When Hg₂NaO₂I in P6₂22 is calculated with r2SCAN, the mean static permittivity is 9.5, the mean polar phonon is 21 meV and the mean phonon is 25 meV.
When Ca3AsN in Pnma is calculated with r2SCAN, the mean static permittivity is 24.0, the mean polar phonon is 39 meV and the mean phonon is 27 meV.
We ran r2SCAN on wurtzite ZnSe in P63mc and found that its mean static permittivity is 9.2, its mean polar phonon is 31 meV and its mean phonon is 19 meV. Experiment gives ZnSe (F-43m) a static permittivity of 9.1 (clamped).
We ran r2SCAN on PtS in P42/m and found that its mean static permittivity is 16.7, its mean polar phonon is 20 meV and its mean phonon is 30 meV.
When GaAl3N4 in Pmn21 is calculated with r2SCAN, the mean static permittivity is 8.5, the mean polar phonon is 106 meV and the mean phonon is 63 meV.
When CdCuAgSiS₄ in I4̄ is calculated with r2SCAN, the mean static permittivity is 9.5, the mean polar phonon is 31 meV and the mean phonon is 27 meV.
When NaCl-type MgSe is calculated with r2SCAN, the mean static permittivity is 17.1, the mean polar phonon is 39 meV and the mean phonon is 21 meV.
When LN-type SnZnO₃ is calculated with r2SCAN, the mean static permittivity is 15.2, the mean polar phonon is 63 meV and the mean phonon is 43 meV.
When FeAl3 in P42/mnm is calculated with r2SCAN, the mean static permittivity is 40.2, the mean polar phonon is 39 meV and the mean phonon is 35 meV.
When rutile MgF₂ is calculated with r2SCAN, the mean static permittivity is 5.0, the mean polar phonon is 70 meV and the mean phonon is 41 meV. Measurements on it find a static permittivity of 5.5.
When V₂Mg₃O₈ in Cmce is calculated with r2SCAN, the mean static permittivity is 8.7, the mean polar phonon is 81 meV and the mean phonon is 53 meV. In the lab, it shows a static permittivity of 9.59 (polycrystal, microwave measurement at 13.69 GHz).
We ran r2SCAN on AgCd2GaS4 in Pmn21 and found that its mean static permittivity is 9.0, its mean polar phonon is 35 meV and its mean phonon is 23 meV.
We ran r2SCAN on chalcopyrite CuAlS2 in I-42d and found that its mean static permittivity is 7.9, its mean polar phonon is 54 meV and its mean phonon is 31 meV. When it is measured, the static permittivity is 7.
When elpasolite ScNaCs₂F₆ in Fm3̄m is calculated with r2SCAN (remark: The zero-point shift is larger than 1.5 eV, far beyond any that we have tested, so it's doubtful), the mean static permittivity is 7.0, the mean polar phonon is 41 meV and the mean phonon is 26 meV.
When AlInN₂ in Pmc2₁ is calculated with r2SCAN, the mean static permittivity is 10.1, the mean polar phonon is 85 meV and the mean phonon is 53 meV.
When Zn4Te3Se in P-43m is calculated with r2SCAN, the mean static permittivity is 10.2, the mean polar phonon is 27 meV and the mean phonon is 17 meV.